Q: What does PET-OMAD-S (machine-learned potential) give for Mo3AlC2 MAX phase?
A: The lowest zone-center optical phonon frequency (negative if imaginary) is 55.42 cm^-1.

Q: What does PET-OMat-S (machine-learned potential) give for Au4NBr (P-43m)?
A: The second-order elastic constant C11 is 54.17 GPa, the second-order elastic constant C12 is 59.13 GPa and the second-order elastic constant C44 is 7.05 GPa.

Task: estimate the PBE+D3(BJ) result for an isolated sheet of ordered Cd0.5Hg0.5Br2.
Answer: CBM depth below vacuum 4.93 eV

Q: What does PBEsol give for Nb2N3 (niobium nitride) (P-3m1, trigonal)?
A: The second-order elastic constant C33 is 747.9 GPa, the second-order elastic constant C44 is 143.6 GPa, the νH is 0.280, the polycrystalline P-wave velocity is 8.535 km/s, the speed of sound (shear waves, polycrystal) is 4.717 km/s and the ΘD (elastic) is 720.0 K.

Q: What does EAM (force field) give for platinum?
A: The volume is 15.1 A^3/atom.
In the lab, it shows a volume of 15.08 Å³/atom (diffraction).

Task: estimate the PBEsol result for Pd3In intermetallic (Pm-3m, cubic).
Answer: bulk modulus 173 GPa

Q: What does PBE+D3 give for ordered AlP0.875As0.125 (Cm, monoclinic) (remark: doubtful: it includes the strain energy of another functional's geometry)?
A: The enthalpy of formation is -0.35 eV atom⁻¹.

Task: estimate the LDA result for ordered Zr0.25Ti0.75Si (Pm, monoclinic) (under 4 GPa pressure).
Answer: volume 14.6 A^3/atom

Task: estimate the PBE result for SnZr5N8 (tin zirconium nitride) (R-3m, rhombohedral).
Answer: average electron effective mass 0.42 m0

Q: What does PET-OMat-S (machine-learned potential) give for iron(II) sulfide (P63/mmc, hexagonal) (remark: doubtful: it relaxed to a cell whose proportions differ from the given one's by over 8%; without LO-TO splitting)?
A: The maximum zone-center phonon frequency (no LO-TO splitting) is 347 cm^-1.

Task: estimate the PBE+U result for MgV2Nb2O9 (magnesium vanadium niobium oxide) (Cmc21, orthorhombic).
Answer: enthalpy of formation -2.81 eV atom⁻¹

Task: estimate the SevenNet-l3i5 (machine-learned potential) result for YCr2B6 (yttrium chromium boride) (Immm, orthorhombic).
Answer: lowest zone-center optical phonon frequency (negative if imaginary) 141.7 cm^-1

Q: What does MACE-MPA-0 (machine-learned potential) give for Ba2ZrNbO6 (P4/mmm) (+2% uniaxial strain along [100])?
A: The E(ε) − E(0) is 4.197 meV atom⁻¹ and the uniaxial stress (+ tensile, − compressive) is 4.400 GPa.

Task: estimate the rev-vdW-DF2 result for Ag2Se (Cmce) (remark: doubtful: it includes the strain energy of another functional's geometry).
Answer: enthalpy of formation -0.01 eV atom⁻¹
Experiment gives Ag2Se (P212121) a formation enthalpy of -43 kJ/mol (298 K, thermochemical tables).

Task: estimate the PBEsol result for silica (Fddd, orthorhombic).
Answer: calculated Eg^dir 5.601 eV
Experimentally, SiO2 (P42/mnm) has an optical gap of 8.75 eV (single crystal, 290 K, optical absorption threshold).

Q: What does PW91 give for HfTi2NbN4 (hafnium titanium niobium nitride) (P2/m, monoclinic) (under 4 GPa pressure)?
A: The volume is 10.4 A^3/atom.

Task: estimate the r²SCAN+rVV10 result for WSeTe (P63mc).
Answer: bulk modulus 47 GPa

Task: estimate the r2SCAN result for CdZn2HgSe2Te2 (Cmm2, orthorhombic).
Answer: volume 28.8 A^3/atom

Task: estimate the PBE result for 8H-zinc sulfide (-3% biaxial strain in (0001), no Poisson relaxation).
Answer: calculated bandgap energy 2.21 eV
Experiment gives unstrained ZnS (8H, P63mc) a band gap of 3.83 eV.

Task: estimate the LDA result for HfSSe (P3m1).
Answer: average electron effective mass 0.44 m0

Task: estimate the PET-OMAD-S (machine-learned potential) result for Al2NP (P-4m2, tetragonal) ((110) in-plane biaxial strain of +0.8%) (remark: without LO-TO splitting).
Answer: maximum zone-center phonon frequency (no LO-TO splitting) 530 cm^-1

Task: estimate the GLLB-SC result for Cd5HgSTe5 (Cm, monoclinic).
Answer: calculated bandgap energy 0.98 eV

Q: What does PBEsol give for CeCu2SiGe (I4mm, tetragonal)?
A: The net spin moment is 0.05 μB/atom.

Q: What does BLYP give for B4AlNAs4 (R3m, rhombohedral) (fixed B4AlNP4 cell)?
A: The calculated bandgap energy is 0.93 eV.

Task: estimate the PBE result for Zr2TiNiSi4 (zirconium titanium nickel silicide) (Pm, monoclinic) (uniaxial [010] strain of -2%).
Answer: distance from Zr to its farthest first-shell neighbor 3.500 Å and avg. transverse strain εT 0.701 %

Task: estimate the r²SCAN+D4 result for ordered Ga0.5Al0.5Sb (P3m1, trigonal).
Answer: Hill shear modulus 32.80 GPa, E_Hill 82.42 GPa, second-order elastic constant C11 104.2 GPa, second-order elastic constant C12 37.76 GPa and second-order elastic constant C13 24.84 GPa

Task: estimate the r2SCAN result for α-Ga2O3 (R-3c) (+2% uniaxial strain along [0001], other dimensions held).
Answer: calculated bandgap energy 3.25 eV
In experiments on unstrained Ga2O3 (α, corundum, R-3c), the band gap is 5.1 eV.

Task: estimate the SevenNet-0 (machine-learned potential) result for MgHg7O8 (P3m1).
Answer: Hill shear modulus 11.86 GPa, E_Hill 33.96 GPa, second-order elastic constant C11 91.98 GPa, second-order elastic constant C12 68.30 GPa, second-order elastic constant C13 77.13 GPa and second-order elastic constant C33 137.1 GPa

Q: What does PBEsol0 give for AuNaTe4 (gold sodium telluride) (P2/c, monoclinic)?
A: The calculated Eg^dir is 1.998 eV.

Q: What does r2SCAN give for CaGaGeH (P3m1, trigonal) ((0001) in-plane biaxial strain of -1%) (remark: without LO-TO splitting)?
A: The maximum zone-center phonon frequency (no LO-TO splitting) is 1244 cm^-1.

Task: estimate the r2SCAN result for Zn2As2O7 (C2/m) (+1% biaxial strain in the (010) plane).
Answer: distance from O to its farthest first-shell neighbor 1.721 Å and (010) out-of-plane strain -1.139 %

Task: estimate the r²SCAN+rVV10 result for KTaO3 (Pm-3m) (started as R3c) (remark: doubtful: it includes the strain energy of another functional's geometry).
Answer: enthalpy of formation -3.01 eV atom⁻¹
Measurements on it find a formation enthalpy of -1408 kJ/mol (perovskite, powder, calorimetry).